Simulation summary

1. SnGe3HfSiN8 in Pm, +1.5% uniaxial strain along [100], other dimensions held: DFT (PBE) calculated Eg^dir 1.388 eV
2. FeI₃O₉ in P6₃, No. 173: DFT (LDA) (remark: not the ground state; doubtful: it relaxed to a cell whose proportions differ from the given one's by over 8%) magnetization M 0.4 μ_B/atom
3. CaLuB₆C₆ in R3m, No. 160: PBE+D3 (remark: doubtful) DOS near EF (about ±0.4 eV) 0.251 states/eV per atom
4. BaTiSe2H2 in Pmm2: PET-OMat-S (machine-learned potential) lowest zone-center optical phonon frequency (negative if imaginary) 79.08 cm^-1
5. GeSi₇C₇Sn in P3m1, No. 156: MACE-MPA-0 (machine-learned potential) volume per atom 12 A^3/atom
6. HgZn₂Sn₃P₆ in P4̄m2, No. 115, under biaxial strain of +1.5% in the (001) plane: DFT (PBE) lattice parameter a 4.147 angstrom, lattice parameter c 17.15 angstrom, mass density 4.918 g/cm3, average distance from each atom to its closest neighbor 2.494 angstrom, shortest Sn–neighbor distance in the first coordination shell 2.568 angstrom, distance from Sn to its farthest first-shell neighbor 2.574 angstrom
7. Pb₃ZrTi₂O₉ in Cm, No. 8, under biaxial strain of +1% in the (001) plane: WC calculated bandgap 2.1 eV
8. BaMnSb2 in I4/mmm: DFT (PBEsol) largest local magnetic moment (spin contribution) 3.618 μ_B [experiment: ordered moment 3.95 μB (for Mn, at 4 K, by neutron diffraction, on a single crystal)]
9. AuScZn₂ in Fm3̄m, No. 225: DFT (PBE) DOS near EF (about ±0.2 eV) 0.328 states/eV per atom, ⟨vF⟩ 6.477 10⁵ m/s
10. cuprous sulfide in Cmcm, No. 63: revPBE (remark: doubtful: it includes the strain energy of another functional's geometry) E_f -0.1 eV per atom [experiment: Cu2S (orthorhombic): formation enthalpy -79.5 kJ/mol (298 K)]
11. InScN₂ in P3m1, No. 156: DFT (PBEsol) C33 158.4 GPa, C44 48.49 GPa, polycrystalline Poisson's ratio ν (Hill average) 0.348, longitudinal sound speed in the polycrystalline material 6.189 km s⁻¹, polycrystalline transverse sound velocity 2.987 km s⁻¹, θD^el 407.3 K
12. TaMoO4 in P21/c: DFT (PBEsol) E_f -2.4 eV per atom